{"formula": "AlGa3N2Sb2", "sg": "Pmm2, #25", "xc": "PET-OMAD-S (machine-learned potential)", "lowest zone-center optical phonon frequency (negative if imaginary) [cm-1]": 40.23}
{"formula": "dimanganese phosphide", "sg": "P-62m, #189", "case": "FM spin arrangement", "xc": "PBE", "magnetization M [μ_B/atom]": 1.13}
{"formula": "C6MoTa5", "sg": "C2/m, #12", "xc": "LDA", "density of states within about 0.4 eV of the Fermi energy [states/eV per atom]": 0.352}
{"formula": "SSb2Te2", "sg": "P3m1, #156", "case": "-1.2% biaxial strain parallel to (0001)", "xc": "PBE+D3(BJ)", "strain perpendicular to the (0001) plane [%]": 1.322}
{"formula": "Al2O6SnSr", "sg": "R32, #155", "xc": "PBEsol", "conduction-band effective mass [mₑ]": 0.26}
{"formula": "Mo2CoNiSi8", "sg": "P2/m", "xc": "MACE-MPA-0 (machine-learned potential)", "V/N [Å3/atom]": 14.1}
{"formula": "ClKS3", "sg": "R3m, #160", "xc": "PBEsol", "remark": "doubtful", "hole effective mass (harmonic mean over directions) [mₑ]": 2.237}
{"formula": "Ga6S7", "sg": "P21/m", "case": "at 6 GPa", "xc": "PET-MAD-S 1.6 (machine-learned potential)", "V/N [Å3/atom]": 17.4}
{"formula": "IrO6Sr2V", "sg": "I4/m, #87", "xc": "LAK", "computed band-gap energy [eV]": 0.55}
{"formula": "GeSiSn2", "sg": "P-4m2, #115", "case": "-1% biaxial strain parallel to (001)", "xc": "PET-OMat-S (machine-learned potential)", "remark": "without LO-TO splitting", "highest phonon wavenumber at q = 0 (without LO–TO splitting) [cm-1]": 326}
{"formula": "Ge8SSe3Te4", "sg": "Pm, #6", "case": "uniaxial [010] strain of +1.6%", "xc": "rev-vdW-DF2", "unit cell dimension a [angstrom]": 8.648, "length of lattice vector b [angstrom]": 4.119, "cell length c [angstrom]": 11.63, "volumetric mass density [g/cm3]": 5.455, "mean nearest-neighbour (NN) spacing [angstrom]": 2.629, "min. S–1NN distance [angstrom]": 2.413}
{"formula": "O6RuSr2Ta", "sg": "P4/mmm, #123", "xc": "MACE-MPA-0 (machine-learned potential)", "elastic tensor component C44 [GPa]": 56.60}
{"formula": "MgO2Zn", "sg": "P3m1, #156", "case": "(0001) biaxial strain, ε_∥ = +1.5%, ε_⊥ = 0", "xc": "rigid-ion Morse (force field)", "lowest zone-center optical phonon frequency (negative if imaginary) [cm-1]": 142.2}
{"formula": "In2CO", "sg": "R-3m", "xc": "SevenNet-l3i5 (machine-learned potential)", "elastic tensor component C44 [GPa]": 32.31, "Poisson's ratio from the Hill-averaged bulk and shear moduli": 0.353, "polycrystalline longitudinal sound velocity [km s⁻¹]": 4.437, "transverse wave speed c_T in a polycrystalline solid [km s⁻¹]": 2.115, "elastic Debye temperature θ_D [K]": 293.8}
{"formula": "orthorhombic nickel monosilicide", "sg": "Pnma, #62", "case": "-1.2% biaxial strain parallel to (001)", "xc": "PBEsol", "unit cell dimension a [angstrom]": 5.057, "length of lattice vector b [angstrom]": 3.310, "cell length c [angstrom]": 5.583, "volumetric mass density [g/cm3]": 6.168, "mean nearest-neighbour (NN) spacing [angstrom]": 2.256, "min. Ni–1NN distance [angstrom]": 2.256, "experimental value": "NiSi (Pnma): a = 5.186, b = 3.331, c = 5.625 Å (powder X-ray diffraction, on the paper's own axes); unstrained NiSi (orthorhombic, Pnma): density 5.97 g/cm³ (calculated from X-ray lattice constants)"}
{"formula": "B2CaMn2O7", "sg": "R32, #155", "xc": "r²SCAN", "magnetization M [μ_B/atom]": 0.67}
{"formula": "CuInO6Sn2", "sg": "Pmm2, #25", "xc": "LDA", "computed band-gap energy [eV]": 0.00}
{"formula": "CoInO3", "sg": "P63/mmc, #194", "xc": "r²SCAN", "density of states within about 0.2 eV of the Fermi energy [states/eV per atom]": 0.888, "near-E_F spin polarization [%]": -42.85, "maximum atom-resolved spin moment [μ_B]": 2.842}
{"formula": "As2Ga3P", "sg": "Imm2, #44", "case": "lattice fixed to that of In3PAs2", "xc": "GFN1-xTB (tight binding)", "remark": "without LO-TO splitting", "highest phonon wavenumber at q = 0 (without LO–TO splitting) [cm-1]": 236}
{"formula": "La2Y3LuO9", "sg": "Cm", "xc": "r²SCAN", "remark": "doubtful: it includes the strain energy of another functional's geometry", "formation energy per atom [eV per atom]": -3.81}
{"formula": "LaLuNa2S4", "sg": "C2/m, #12", "xc": "PBE", "hole effective mass (harmonic mean over directions) [mₑ]": 0.672}
{"formula": "LaMg2O6Sb", "sg": "R-3, #148", "xc": "MACE-MPA-0 (machine-learned potential)", "K_0 [GPa]": 133}
{"formula": "cesium silver antimony chloride double perovskite", "case": "+1.5% biaxial strain parallel to (001)", "xc": "PET-OMat-S (machine-learned potential)", "V/N [Å3/atom]": 32.3, "experimental value": "unstrained Cs2AgSbCl6 (Fm-3m): volume 30.32 Å³/atom (213 K, diffraction)"}
{"formula": "AgAlMo12Pt2", "sg": "P2/m, #10", "case": "(010) biaxial strain, ε_∥ = -3%, ε_⊥ = 0", "xc": "SCAN", "computed band-gap energy [eV]": 0.00}